| Crystal | Space group | Case | Method | Result | measured |
|---|---|---|---|---|---|
| HfZrB4 | Pmmm, #47 | - | DFT (r2SCAN) | cell length a 3.153 Å; lattice parameter b 3.514 Å; lattice parameter c 5.461 Å; mass per unit volume 8.590 g/cc; mean nearest-neighbor separation 2.051 Å | - |
| NiAs-type MgSe | P63/mmc | - | DFT (r2SCAN) | cell length a 3.841 Å; lattice parameter c 6.404 Å; mass per unit volume 4.192 g/cc; mean nearest-neighbor separation 2.735 Å; shortest center-to-vertex distance in the Mg coordination polyhedron 2.735 Å; maximum first-shell Mg–neighbour separation r_max 2.735 Å | MgSe (phase not stated): density = 4.21 g/cm³ |
| CsNaMoCl6 | P312, #149 | biaxially strained by -1.2% in the (0001) plane | DFT (r2SCAN) | cell length a 6.748 Å; lattice parameter c 7.720 Å; mass per unit volume 2.534 g/cc; mean nearest-neighbor separation 2.554 Å; shortest center-to-vertex distance in the Na coordination polyhedron 2.761 Å; maximum first-shell Na–neighbour separation r_max 2.761 Å | - |
| MgCrO4 | Cmcm | - | DFT (r2SCAN) | cell length a 5.498 Å; lattice parameter b 8.318 Å; lattice parameter c 6.330 Å; mass per unit volume 3.219 g/cc; mean nearest-neighbor separation 1.720 Å; average nearest-neighbor distance around Cr (CN = 4) 1.657 Å | a = 5.497, b = 8.368, c = 6.147 Å (diffraction, on the paper's own axes) |
| AlBN2 | R3m, #160 | at 4.5 GPa | DFT (r2SCAN) | cell length a 2.835 Å; lattice parameter c 13.91 Å; mass per unit volume 3.387 g/cc; mean nearest-neighbor separation 1.635 Å; shortest center-to-vertex distance in the Al coordination polyhedron 1.791 Å; maximum first-shell Al–neighbour separation r_max 1.862 Å | - |
| GeSi5C5Sn | P3m1, #156 | - | DFT (r2SCAN) | cell length a 3.243 Å; lattice parameter c 16.61 Å; mass per unit volume 4.302 g/cc; mean nearest-neighbor separation 1.941 Å; shortest center-to-vertex distance in the C coordination polyhedron 1.833 Å; maximum first-shell C–neighbour separation r_max 2.199 Å | - |
| Mo2BGe | P63/mmc | - | DFT (r2SCAN) | cell length a 3.218 Å; lattice parameter c 12.07 Å; mass per unit volume 8.445 g/cc; mean nearest-neighbor separation 2.301 Å | - |
| HfFeNiSi2 | I-4m2, #119 | uniaxial strain ∥ [001]: -0.8% | DFT (r2SCAN) | cell length a 3.720 Å; lattice parameter c 9.551 Å; mass per unit volume 8.777 g/cc; mean nearest-neighbor separation 2.360 Å; shortest center-to-vertex distance in the Si coordination polyhedron 2.232 Å; maximum first-shell Si–neighbour separation r_max 2.309 Å | - |